Simulation summary

Calculations on TiC2O6 (space group C222) with PBE (remark: without LO-TO splitting) yield a highest-frequency Γ mode without LO–TO splitting of 1196 1/cm. With r2SCAN, we obtain for GaAlSb2 (gallium aluminum antimonide) (space group R3m) a polycrystalline transverse sound velocity of 2.598 km/s and an elastic Debye temperature θD of 278.8 K. Calculations on Sn3Ge2 (space group R-3m) with r2SCAN+rVV10 yield a DOS within ~0.2 eV of EF of 0.510 states/eV per atom. With GW (G0W0 from PBE), we obtain for Si3Sn (space group P-4m2) (ε_biax = +0.8% in the (001) plane) a calculated minimum vertical band gap of 0.899 eV. Calculations on Li4CoZnIn2 intermetallic (space group R3m) (ε_biax = -1.6% in the (10-10) plane) with WC yield a DOS within ~0.2 eV of EF of 0.444 states/eV per atom, an energy relative to the unstrained structure of 2.727 meV/atom and a mean biaxial stress (tension positive) of -1.944 GPa. Calculations on Mg4CBr4 (space group I4/mmm) with r2SCAN yield a mean atomic volume of 20 A^3/atom. With r2SCAN, we obtain for ZnWO3 (zinc tungsten oxide) (space group C2/m) a bulk modulus B of 173 GPa. Calculations on Ag3Cu3NAs (space group Pmmm) with PBE yield a mean atomic volume of 23 A^3/atom. Calculations on MnFeCo2 intermetallic (space group Imm2) (ε_biax = +1.2% in the (001) plane) with PBEsol yield a unit-cell edge length a of 2.825 Å, a unit-cell parameter b of 4.006 Å, a lattice parameter c of 7.959 Å, a volumetric mass density of 8.433 g/cm3, an average nearest-neighbor distance ⟨dNN⟩ of 2.421 Å and a shortest bond length from Fe to its first coordination sphere of 2.406 Å. Calculations on LaAg2 (space group P6/mmm) with MACE-MPA-0 (machine-learned potential) yield a mean atomic volume of 25 A^3/atom. With PET-OMAD-S (machine-learned potential), we obtain for rutile SnO2 a Hill-averaged shear modulus GH of 63.92 GPa, a VRH-averaged elastic modulus E of 171.7 GPa, a C11 of 195.6 GPa, a C12 of 177.0 GPa, a C13 of 136.5 GPa and a C33 of 387.5 GPa. In the lab, SnO2 (P42/mnm) shows a shear modulus of 101.8 GPa (rutile), a Young's modulus of 263 GPa (298 K), a C11 of 261.7 GPa (cassiterite (rutile structure), 298 K), a C12 of 177 GPa (single crystal, ultrasonic pulse superposition), a C13 of 156 GPa (single crystal, ultrasonic pulse superposition) and a C33 of 449.6 GPa (single crystal). With PBEsol, we obtain for La4Y2O9 (space group C2/m) (at 15 GPa) a calculated minimum vertical band gap of 3.835 eV.